First-principles data

Formula; Symmetry; Case; Method; Remark; Near-Fermi-level density of states (DOS, window half-width ≈ 0.2 eV) [states/eV per atom]; Mean Fermi velocity ⟨vF⟩ [10⁵ m/s]; Spin polarization P close to the Fermi level [%]; Maximum spin magnetic moment on a single atom [μB]; E_strained − E_unstrained [meV atom⁻¹]; Stress along the uniaxial loading direction (positive for tension) [GPa]; observed
FeAl; Pm-3m; +2% uniaxial strain along [110]; MS0; doubtful: the cells may be in different spin or electronic states, so their differences needn't come from the stated change; 0.457; 3.999; -63.42; 0.763; -53.26; -4.570; unstrained FeAl (Pm-3m): ordered moment 0 μB (for Fe)